| Compound | Space group | Theory | Remark | Result | lab value |
|---|---|---|---|---|---|
| LiNdS2 | Pm | PBE0 | 4f levels left out | Eg (PBE0) 1.51 eV | - |
| Ca₂FeO₄ | #139 | r2SCAN | the magnetic order is undecided | magnetization M 0.5 μB/atom | - |
| In₂SnS₄ | #227 | r2SCAN | - | E_f -0.6 eV per atom | - |
| K2NiF4-type K₂FeF₄ | - | r2SCAN+rVV10 | - | cell volume per atom 16 Å3/atom | - |
| GdNbB₄ | #191 | r2SCAN | - | maximum atomic magnetic moment μ_max 7.00 μ_B; μ_0M_s 1.29 T; Fermi-level spin polarization magnitude 12 %; energy gain of the FM state over the most stable alternative spin configuration 6 meV per magnetic atom | - |
| CaTi₂Se₄ | #12 | r2SCAN | - | cell volume per atom 23 Å3/atom | - |
| LaWMo₃N₅ | #47 | r2SCAN | - | ρ_calc 9.11 g/cc; E_coh 6.10 eV per atom; total DOS at the Fermi energy 0.26 per eV per atom | - |
| Na₃Cr₂H₉ | #146 | r2SCAN | - | ρ_calc 1.92 g/cc; E_coh 2.36 eV per atom | - |
| Rb2MnCl6 | P-3m1 | PBE | - | E_f -1.4 eV per atom | - |
| NiAsP | Cc | PBE | - | magnetization M 0.0 μB/atom | - |
| Li₂Sc₂CS₂ | #166 | r2SCAN | - | magnetization M 0.0 μB/atom | - |
| CoIBr | #24 | r2SCAN | - | computed electronic band gap 1.6 eV | - |
| monoclinic vanadium sesquioxide | - | r2SCAN+U | - | cell volume per atom 10 Å3/atom | volume = 10.01 Å³/atom (diffraction) |
| Ra₃BaCo₄O₁₂ | #44 | r2SCAN+U | the crystal is unstable | reaction energy for O₂ evolution 2.50 eV per molecule | - |
| MnAlSb₂O₆ | #2 | HSE06 | - | computed Eg (direct) 2.81 eV | - |
| TlGdS₂ | #166 | r2SCAN+rVV10 | - | ρ_calc 6.72 g/cc; E_compound − E_competing phases -25 meV per atom; E_coh 4.89 eV per atom | - |